Benchmark for Tl2Pt(CN)4 (P21/c)

Volume. Experiment gives 19.66 Å³/atom (diffraction). Calculations give 19.59 Å³/atom with r2SCAN.